{"compound": "tetragonal ordered MgSe0.5Te0.5", "space_group": "P4/mmm", "method": "DFT-PBEsol", "bulk modulus [GPa]": 56}
{"compound": "rhombohedral GaS", "space_group": "R-3m", "method": "TASK", "calculated band gap [eV]": 2.6, "expt.": "GaS (3-layer polytype, R-3m): band gap 2.55 eV (film, room-temperature photoluminescence)"}
{"compound": "tetragonal CoPd3", "space_group": "P4/mmm", "system": "under biaxial strain of +2% in the (001) plane", "method": "DFT-PBEsol", "density of states within about 0.2 eV of the Fermi level [states/eV per atom]": 1.067, "mean Fermi velocity [10⁵ m/s]": 3.297, "spin polarisation near the Fermi level [%]": -58.37, "largest spin moment on one atom [μB]": 2.101, "mean in-plane stress, positive in tension [GPa]": 3.739, "expt.": "unstrained CoPd3 (phase not stated): ordered moment 2 μB (for Co, neutron diffraction)"}
{"compound": "rhombohedral CaGa2Sb2O7", "space_group": "R32", "method": "DFT (LDA)", "volume [Å³/atom]": 15}
{"compound": "FeS", "space_group": "P4/nmm", "system": "+2% uniaxial strain along [100]", "method": "HSE06+D3(BJ)", "lowest optical phonon at the zone centre (negative if imaginary) [cm⁻¹]": 268.6}
{"compound": "tetragonal Mg2ZrPd", "space_group": "P4/mmm", "method": "SevenNet-0 (machine-learned potential)", "remark": "doubtful: it relaxed to a cell whose proportions differ from the given one's by over 8%", "volume [Å³/atom]": 19}
{"compound": "Cd4SSeTe2", "space_group": "R3m", "system": "+1% biaxial strain in the (0001) plane", "method": "DSH+SOC", "calculated band gap [eV]": 1.0}
{"compound": "tetragonal AgZn2InO4", "space_group": "I-42m", "system": "-3% strain along [110], no Poisson relaxation", "method": "DFT (r2SCAN)", "remark": "without LO-TO splitting", "top optical phonon [cm-1]": 595}
{"compound": "Ba2SrAu", "space_group": "P4/mmm", "method": "DFT (LDA)", "energy of formation [eV/atom]": -0.3}
{"compound": "cubic BaSrNb2O6", "space_group": "Fm-3m", "system": "pressurized to 2.5 GPa", "method": "DFT (r2SCAN)", "density of states within about 0.2 eV of the Fermi level [states/eV per atom]": 0.241}
{"compound": "trigonal Ru3Rh2Pt", "space_group": "P3m1", "method": "DFT (r2SCAN)", "volume [Å³/atom]": 14}
{"compound": "tetragonal Ag2InBS4", "space_group": "I-4", "system": "under biaxial strain of +1% in the (001) plane", "method": "PET-OMat-S (machine-learned potential)", "volume [Å³/atom]": 21}